{"formula": "GdTe3", "sg": "No. 63", "xc": "r2SCAN+rVV10", "formation energy [eV per atom]": -1.1, "experiment": "formation enthalpy -385.9 kJ/mol (298 K, EMF of concentration cells against a GdTe electrode)"}
{"formula": "CdC2S2O6F6", "sg": "No. 148", "xc": "HSE06+D3", "magnetic moment [μB per atom]": 0.0}
{"formula": "Cu2TmSi2", "sg": "No. 139", "xc": "r2SCAN", "density [g/cm³]": 7.70, "energy above competing phases [meV/atom]": -96, "states at Fermi level [per eV per atom]": 0.21}
{"formula": "Rh4Sc5Ge10", "sg": "No. 127", "xc": "r2SCAN", "bulk modulus [GPa]": 124}